Computed values

inverse Heusler Fe2CoGe (-2% biaxial strain in the (110) plane) was studied in MACE-MPA-0 (machine-learned potential), where its volume equals 11.6 Å³ per atom.

PbSn4CdSe6 (space group P2/m) was studied in MS-PBEl, where its formation energy equals -0.37 eV per atom.

Within SevenNet-0 (machine-learned potential), SrMoTeO6 (space group P312) (on the lattice of SrMnTeO6) is found to have an elastic constant C11 of 168.2 GPa, an elastic constant C12 of 141.9 GPa, an elastic constant C13 of 82.14 GPa, an elastic constant C33 of 117.0 GPa and an elastic constant C44 of 29.23 GPa.

Ag6Si (space group R-3m) was studied in r2SCAN, where its formation energy equals 0.14 eV per atom.

AgCuHgGeSe4 (space group Ama2) (+2.4% uniaxial strain along [100]) was studied in PBEsol, where its volume equals 24.5 Å³ per atom.

W2TiTa2C5 (space group R3m) was studied in SevenNet-l3i5 (machine-learned potential), where its bulk modulus equals 300 GPa.

Within r2SCAN, ScMnFe2C (space group P4/mmm) (remark: doubtful) is found to have a formation energy of -0.06 eV per atom.

TaSe5 (space group Cmcm) (-0.5% biaxial strain in the (100) plane) was studied in r²SCAN+D3(BJ), where its volume equals 24.5 Å³ per atom.

CoAuCu2In8 (space group I4/mmm) was studied in PBEsol, where its density of states within about 0.4 eV of the Fermi level equals 0.472 states/eV per atom.

Within rev-vdW-DF2, Nb2S9 (space group C2/c) is found to have a calculated smallest direct gap of 0.905 eV.

Within MACE-MPA-0 (machine-learned potential), YUO4 (space group P4/mmm) (+1.6% biaxial strain in the (001) plane) is found to have a volume of 13.2 Å³ per atom.

Within rev-vdW-DF2, TiVSn2S8 (space group P2/m) (+2% biaxial strain in the (001) plane, other dimensions held) is found to have a net magnetic moment of 0.05 μB per atom.

Within LAK, WO2 (space group Pbcn) is found to have a density of states within about 0.4 eV of the Fermi level of 0.224 states/eV per atom.

Bi3Se4 (space group R-3m) (-1% biaxial strain in the (0001) plane) was studied in LDA, where its volume equals 27.4 Å³ per atom. As measured, unstrained Bi3Se4 (R-3m) has a volume of 29.67 Å³/atom (diffraction).

Within r²SCAN+D3(BJ)-ATM, MoP (space group P-6m2) (+2.4% shear strain between [11-20] and [0001]) is found to have a density of states within about 0.2 eV of the Fermi level of 0.368 states/eV per atom, a mean Fermi velocity of 6.448 10⁵ m/s, an energy relative to the unstrained cell of 4.677 meV/atom and a shear stress of 4.356 GPa.

SrCu4P3 (space group P4/mmm) was studied in PET-OMat-S (machine-learned potential), where its lowest optical phonon at the zone centre (negative if imaginary) equals 50.30 cm⁻¹.